{"formula": "RbBSe3", "sg": "P21/c", "xc": "DFT-PBEsol", "volume [Å³ per atom]": 26, "expt.": "volume = 26.77 Å³/atom (diffraction)"}
{"formula": "AlSc4N5", "sg": "C2/m", "case": "-2% biaxial strain in the (010) plane", "xc": "DFT-PBE", "volume [Å³ per atom]": 11}
{"formula": "K2PbSiTe4", "sg": "C2/m", "case": "-1.5% biaxial strain in the (001) plane", "xc": "MACE-MPA-0 (machine-learned potential)", "volume [Å³ per atom]": 33}
{"formula": "CdAgC12", "sg": "P6/mmm", "xc": "PET-OMAD-S (machine-learned potential)", "volume [Å³ per atom]": 14}
{"formula": "ZnCdS2", "sg": "Ima2", "case": "-1.5% biaxial strain in the (100) plane", "xc": "DFT-r2SCAN", "volume [Å³ per atom]": 22}
{"formula": "wurtzite InP", "sg": "P63mc", "case": "-1.6% uniaxial strain along [1-100]", "xc": "Vashishta (force field)", "volume [Å³ per atom]": 26, "expt.": "unstrained InP (F-43m): volume = 25.27 Å³/atom (diffraction)"}
{"formula": "MoZrSe2Te2", "sg": "Cm", "case": "+1% uniaxial strain along [001]", "xc": "PBE+D3(BJ)", "volume [Å³ per atom]": 24}
{"formula": "Cs6OCl4", "sg": "R-3c", "case": "+2% biaxial strain in the (0001) plane", "xc": "PET-OMat-S+D3(BJ) (machine-learned potential)", "volume [Å³ per atom]": 40, "expt.": "unstrained Cs6OCl4 (R-3c): volume = 38.18 Å³/atom (diffraction)"}
{"formula": "TiZrHf2S8", "sg": "P-42m", "xc": "MACE-MPA-0 (machine-learned potential)", "volume [Å³ per atom]": 20}
{"formula": "NbBa2InO6", "sg": "P4/mmm", "case": "at 1.5 GPa", "xc": "DFT-r2SCAN", "volume [Å³ per atom]": 14}
{"formula": "InAgO", "sg": "Pma2", "xc": "optB88-vdW", "volume [Å³ per atom]": 20}
{"formula": "BaSrHfTiO6", "sg": "F-43m", "case": "-0.75% biaxial strain in the (001) plane", "xc": "MACE-MPA-0 (machine-learned potential)", "volume [Å³ per atom]": 13}